DFT results

Crystal & Space group & Theory & Volume [Å^3/atom] & experiment \\
\hline
ordered Al$_{0.5}$Ga$_{0.5}$Te$_{0.5}$Se$_{0.25}$S$_{0.25}$ & P3m1, no. 156 & PET-OMAD-S+D3(BJ) (machine-learned potential) & 25.1 & - \\
InAl$_{2}$N$_{2}$P & P3m1, no. 156 & r²SCAN & 15.2 & - \\
Cu3Au-type PtCu$_{3}$ & - & PET-OMAD-S (machine-learned potential) & 12.3 & - \\
rhombohedral Bi2Te3 & R-3m & CHGNet 0.3.0+D3(BJ) (machine-learned potential) & 33.5 & volume 33.87 Å³/atom (diffraction) \\
WRu$_{3}$ & P6$_{3}$/mmc, no. 194 & PBEsol & 13.9 & - \\
TaMoN$_{2}$ & P-6, no. 174 & PET-OMat-S (machine-learned potential) & 11.2 & - \\
Cs$_{2}$PdBiAs & Amm2, no. 38 & PBE & 39.7 & - \\
ordered CdSe$_{0.5}$Te$_{0.5}$ & P3m1, no. 156 & PET-OMat-S (machine-learned potential) & 33.1 & - \\
Si & - & PBEsol & 20.1 & volume 20.02 Å³/atom (diffraction) \\
ordered PbS$_{0.5}$Se$_{0.5}$ & P4/nmm, no. 129 & PBEsol & 27.1 & - \\
K$_{2}$SiO$_{3}$ & Cmcm, no. 63 & r²SCAN & 14.0 & K2SiO3 (P21/c): volume 16.80 Å³/atom (diffraction) \\
ordered Hf$_{0.5}$Ti$_{0.5}$NbO$_{4}$ & C222, no. 21 & PBE & 13.2 & - \\
YInScAlO6 & R3 & MACE-MPA-0 (machine-learned potential) & 11.9 & - \\
Si$_{5}$GeC$_{6}$ & P31m, no. 157 & PBEsol & 10.6 & - \\
SiSn & Pmma & PBE & 27.6 & - \\
Tl3AlGa2Se5Te & Cm & r²SCAN+D4 & 28.9 & - \\
cubic K3Bi & Fm-3m & PET-MAD-S 1.6 (machine-learned potential) & 39.5 & K3Bi (P63/mmc): volume 45.17 Å³/atom (diffraction) \\
Cu & - & PBEsol & 11.3 & volume 11.49 Å³/atom (180 K, diffraction) \\
ordered Si$_{0.5}$Ge$_{0.25}$Sn$_{0.25}$ & Cm, no. 8 & rev-vdW-DF2 & 24.7 & - \\
TaNb$_{2}$VO$_{8}$ & C222, no. 21 & PBEsol & 12.0 & - \\
Ga2PAs & Pm & MACE-MPA-0 (machine-learned potential) & 22.2 & - \\
WTiO$_{4}$ & P-42$_{1}$m, no. 113 & PBE & 11.1 & - \\
Cd2Hg2TeSSe2 & Pm & Stillinger-Weber (force field) & 28.6 & - \\
ordered Hf$_{0.5}$Ti$_{0.5}$Si$_{2}$ & F222, no. 22 & PET-OMat-S (machine-learned potential) & 15.3 & - \\